Computed values

According to SevenNet-0 (machine-learned potential), Li14MnCuO9 (space group P3) (+1% biaxial strain in the (0001) plane) has a V/N of 9.7 Å3/atom.
At the PET-OMAD-S (machine-learned potential) level, AsInS2 (space group R3m) (remark: doubtful: it relaxed to a cell whose proportions differ from the given one's by over 8%) shows a C44 of 19.87 GPa, a Poisson's ratio (Voigt–Reuss–Hill average) of 0.270, a longitudinal sound velocity vl (polycrystalline) of 3.542 km/s, a transverse elastic wave velocity in the polycrystal of 1.988 km/s and a Debye temperature (elastic) of 237.8 K.
At the r2SCAN+D3(BJ)-ATM level, Rb2TeSeS4 (space group P1, triclinic) (+2.4% [001] uniaxial strain) shows a V/N of 31.0 Å3/atom.
At the r2SCAN-L level, Hf2Zr3N4 (space group P-3m1) (+3% biaxial strain in the (0001) plane) (remark: doubtful: the average over energy may be far from the value at the Fermi level itself, and can even change the other way) shows an electronic DOS in a window of about ±0.2 eV centered on the Fermi energy of 0.472 states/eV per atom.
At the AM05 level, Y2NbVO8 (space group I-4m2, tetragonal) (remark: doubtful: it includes the strain energy of another functional's geometry) shows a formation enthalpy of -3.12 eV atom⁻¹.
According to WC, Ru3Te2 (space group R32, rhombohedral) has an electronic DOS in a window of about ±0.2 eV centered on the Fermi energy of 1.377 states/eV per atom.
At the hybrid DFT (HSE06) level, HfPdCu (space group I4mm, tetragonal) (-1% (110) biaxial strain) shows a calculated band-gap energy of 0.00 eV.
According to MACE-MPA-0 (machine-learned potential), Cs4Ag2PBi (space group Amm2, orthorhombic) has a V/N of 40.8 Å3/atom.
At the DFT (PBEsol) level, Ag3CuS2 (space group I41/a, tetragonal) (+1.6% (001) biaxial strain, out-of-plane dimension fixed) (remark: doubtful) shows a mh* (harmonic average over directions) of 0.600 m₀.
At the AM05+SOC level, CoRuAl (space group I4mm, tetragonal) shows a magnetization M of 0.68 μB/atom.
According to DFT (r2SCAN), V3Mo2 (space group R-3m, rhombohedral) (-3% [11-20] uniaxial strain) has an electronic DOS in a window of about ±0.2 eV centered on the Fermi energy of 0.763 states/eV per atom, a strain energy per atom of 7.599 meV per atom and a uniaxial stress σ (positive in tension) of -6.030 GPa.
At the hybrid DFT (HSE06) level, In4AlPAs4 (space group Imm2) shows a calculated band-gap energy of 0.87 eV.
At the SevenNet-0 (machine-learned potential) level, ZnHfF6 (space group P-31c) shows a V/N of 14.8 Å3/atom.
At the hybrid DFT (HSE06) level, ScPd6Te (space group P4/mmm, tetragonal) (remark: without LO-TO splitting) shows a highest phonon wavenumber at q = 0 (without LO–TO splitting) of 214 cm⁻¹.
At the DFT (r2SCAN) level, Na2PdF3Cl (space group Amm2) shows a calculated minimum direct band gap of 1.000 eV.
As measured, Ta2B (I4/mcm) has a band gap of 0 eV (C16 (Al2Cu type), a metal, no gap). At the vdW-DF-cx level, Ta2B (space group I4/mcm, tetragonal) shows a calculated band-gap energy of 0.00 eV.
According to AM05, HfSiO4 (space group I41/amd, tetragonal) (-0.5% [001] uniaxial strain) (remark: doubtful) has an electron effective mass of 2.98 m₀.
Experiment gives unstrained In2O3 (Ia-3) a volume of 12.94 Å³/atom (diffraction). At the DFT (PBEsol) level, bixbyite In2O3 (+0.75% (111) biaxial strain) shows a V/N of 13.2 Å3/atom.
At the DFT (r2SCAN) level, Pb5MgSeTe5 (space group P3m1, trigonal) shows a calculated minimum direct band gap of 1.035 eV.
At the N12-SX level, Ca2Ir4ZnSi3 (space group P-4m2) shows a calculated band-gap energy of 0.00 eV.
According to DFT-LDA, CBr2Se4 (space group Pna21) (remark: doubtful: it includes the strain energy of another functional's geometry) has a formation enthalpy of 0.08 eV atom⁻¹.
At the r2SCAN+rVV10 level, RbCuF6 (space group R-3) (on the lattice of RbAuF6) (remark: doubtful) shows an electron effective mass of 5.25 m₀.
According to SevenNet-0 (machine-learned potential), Na2TiN2 (space group P-3m1, trigonal) (remark: doubtful: it relaxed to a cell whose proportions differ from the given one's by over 8%) has a V/N of 16.4 Å3/atom.
At the rVV10 level, C7H5As (space group Pc, monoclinic) shows a mh* (harmonic average over directions) of 1.534 m₀, a VRH shear modulus G of 3.18 GPa, a VRH-averaged elastic modulus E of 8.53 GPa and a Poisson's ratio (Voigt–Reuss–Hill average) of 0.343.
At the DFT (r2SCAN) level, Rb2AuCuTe2 (space group C2/m, monoclinic) shows a V/N of 39.3 Å3/atom.
At the SevenNet-0 (machine-learned potential) level, Ca2OsBiO6 (space group R-3) shows a V/N of 14.2 Å3/atom.
According to r2SCAN+SOC, Hf3Ru4N7 (space group C2/m, monoclinic) (remark: doubtful: it includes the strain energy of another functional's geometry) has a formation enthalpy of -0.62 eV atom⁻¹.
According to r2SCAN+rVV10, Ba2WTiO6 (space group Fm-3m, cubic) has an electronic DOS in a window of about ±0.2 eV centered on the Fermi energy of 0.290 states/eV per atom.
According to GLLB-SC, GeBr3 (space group R-3, rhombohedral) has a calculated band-gap energy of 4.42 eV.
According to hybrid DFT (HSE06), BAlPSb (space group Pmm2) has a calculated band-gap energy of 0.00 eV.
According to DFT (PBEsol), AgCrRh2 (space group P4/mmm, tetragonal) (fixed MgCrRh2 cell) has an electronic DOS in a window of about ±0.2 eV centered on the Fermi energy of 1.048 states/eV per atom, a ⟨vF⟩ of 2.098 10⁵ m/s, a spin polarization around the Fermi energy of 48.29 % and a highest spin magnetic moment among all atomic sites of 1.548 Bohr magnetons.
According to DFT (PBEsol), Ir7RhNi2 (space group P3m1, trigonal) (-3% [0001] uniaxial strain) has a V/N of 13.3 Å3/atom.